Computed values

| formula | symmetry | system | functional | result | expt. |
|---|---|---|---|---|---|
| BSBr | P212121 | (103) surface | r2SCAN+rVV10 | surface energy 0.1 J/m² | - |
| CdTe2 | Pa-3 | temperature: 300 | derived from AMSET without the carriers' screening of phonons (r2SCAN's bands fitted to HSE06's, with spin-orbit coupling), and from the phonons' Boltzmann equation (r2SCAN+rVV10) | peak figure of merit with electrons at 600 K for the lattice scaled from 300 K 1.36 | - |
| scandium monoselenide | P63/mmc | spin-orbit: if heavy | r²SCAN | logarithmic mean energy of the phonons that couple in r2SCAN, with any correction for spin-orbit coupling 18.5 meV; product of λ and the phonons' mean square energy in r2SCAN, with any correction for spin-orbit coupling 149 meV² | - |
| LaNdZr2O7 | Imma | - | r²SCAN | bulk modulus 173 GPa | - |
| BiMnTiO5 | Pbam | - | r2SCAN+U | volume 12 Å³ per atom | - |
| indium arsenide | Pbam | temperature: 300, grain: 50 | r2SCAN+rVV10 | lattice thermal conductivity in its best direction at 300 K by the Boltzmann equation in r2SCAN 11.79 W/(m K); mean lattice thermal conductivity with one isotope of each element at 300 K by the Boltzmann equation in r2SCAN 9.15 W/(m K); share of the heat-carrying phonons' scattering that is by four-phonon collisions at 300 K by the Boltzmann equation in r2SCAN 18.1 %; free path beyond which half of the heat is carried at 300 K by the Boltzmann equation in r2SCAN 147.2 nm; lattice thermal conductivity along a at 300 K by the Boltzmann equation in r2SCAN 7.45 W/(m K); lattice thermal conductivity along b at 300 K by the Boltzmann equation in r2SCAN 8.19 W/(m K) | InAs (F-43m): thermal conductivity = 30 W/(m K) (300 K) |
| MnTiN2 | I-42d | - | r²SCAN | bulk modulus 151 GPa | - |
| Cs2Cd3Te4 | Ibam | - | r²SCAN | shear modulus 9 GPa; Young's modulus 23 GPa | - |
| Mo3Tc4RuAl2(105) surface | P4/mmm | - | GGA-PBEsol | work function 4.8 eV | - |
| Sr3LaO4 | Pm-3m | - | GGA-PBEsol | bulk modulus 107 GPa | - |
| VBNF3 | P312 | - | a learned potential, on a structure that the potential relaxed and DFT didn't | volume by a learned potential, on a structure that it relaxed and DFT didn't 11.83 Å³ per atom; formation energy by a learned potential, on a structure that it relaxed and DFT didn't -2.447 eV per atom; energy above rivals by a learned potential, on a structure that it relaxed and DFT didn't 104 meV per atom | - |
| La2Rh2O7 | Fd-3m | - | r²SCAN | density 6.91 g/cm³; energy above competing phases 25 meV/atom; cohesive energy 5.73 eV/atom; states at Fermi level 0.25 per eV per atom | - |